| compound | symmetry | experimental value | theory | result |
|---|---|---|---|---|
| vanadium dioxide(M1) | - | - | DFT-HSE06 | calculated minimum direct energy gap 1.55 eV |
| beta-magnesium molybdate | C2/m, monoclinic | band gap = 4.97 eV (single crystal, optical absorption edge) | r2SCAN0 | calculated minimum direct energy gap 6.52 eV; ρ_calc 3.88 g/cm3; signed distance to the hull of all other phases (positive above) -45 meV per atom |
| lanthanum dititanate | C2/m, monoclinic | La2Ti2O7 (P21): optical gap = 4.0 eV | DFT-HSE06 | calculated minimum direct energy gap 5.82 eV |
| SnIn2Te | I-42d, tetragonal | - | DFT-HSE06 | calculated minimum direct energy gap 0.23 eV |
| MgBi4O9 | P2/c, monoclinic | - | DFT-HSE06 | calculated minimum direct energy gap 2.68 eV; ρ_calc 8.34 g/cm3; signed distance to the hull of all other phases (positive above) 86 meV per atom |
| cristobalite-like boron phosphate | - | density = 2.804 g/cm³ (tetragonal, X-ray density, grown by chemical transport) | r2SCAN0 | calculated minimum direct energy gap 11.02 eV; ρ_calc 2.81 g/cm3; signed distance to the hull of all other phases (positive above) -200 meV per atom |
| Ag2Ba2Se3 | C2/m, monoclinic | - | DFT-HSE06 | calculated minimum direct energy gap 2.05 eV |
| CuGd2KSe4 | Cmcm, orthorhombic | - | DFT-HSE06 | calculated minimum direct energy gap 1.90 eV |